First-principles data

Q: What does MACE-MPA-0 (machine-learned potential) give for Sc3C2Ge [P63/mmc, hexagonal] (-1.5% (11-20) biaxial strain)?
A: The volume is 15.1 A^3/atom.

Task: estimate the r²SCAN result for Zn4Mg3Se3Te4 [R3m, rhombohedral].
Answer: volume 27.9 A^3/atom

Task: estimate the r²SCAN result for NbW2Mo4 [C2/m, monoclinic] (+1.6% [001] uniaxial strain).
Answer: volume 16.1 A^3/atom

Q: What does r²SCAN give for TiCo4Al3 [I4/mmm] (at 3 GPa)?
A: The volume is 11.5 A^3/atom.

Q: What does PET-MAD-S 1.6 (machine-learned potential) give for ordered Ta0.3Nb0.7 [C2/m, monoclinic] (+1% (010) biaxial strain)?
A: The volume is 18.3 A^3/atom.

Task: estimate the GGA-PBEsol result for Al2TaNbO8 [Pnc2, orthorhombic] (at 12 GPa).
Answer: volume 9.6 A^3/atom

Q: What does PET-OMAD-S (machine-learned potential) give for PtAg2Au2 [Cm, monoclinic]?
A: The volume is 16.3 A^3/atom.

When unstrained Ti2Co (Fd-3m) is measured, the volume is 12.70 Å³/atom (diffraction).
Q: What does HSE03 give for Ti2Co [I4/mmm, tetragonal] (+2.4% [110] uniaxial strain)?
A: The volume is 15.0 A^3/atom.

Q: What does r²SCAN give for In5AlP4Sb2 [Cm] (-1% uniaxial strain along [010])?
A: The volume is 27.6 A^3/atom.

In experiments on unstrained W (Pm-3n), the volume is 16.42 Å³/atom (diffraction).
Task: estimate the MS1 result for beta-tungsten (-0.5% [110] uniaxial strain).
Answer: volume 15.9 A^3/atom

As measured, C20H20S2 (P-1) at ambient pressure has a volume of 10.03 Å³/atom (300 K, diffraction).
Q: What does r2SCAN+D3(BJ) give for C20H20S2 [P-1] (at 0.5 GPa)?
A: The volume is 8.9 A^3/atom.

Q: What does r²SCAN give for Pb4SnS4Te [I4mm, tetragonal] (+1% [100] uniaxial strain)?
A: The volume is 28.9 A^3/atom.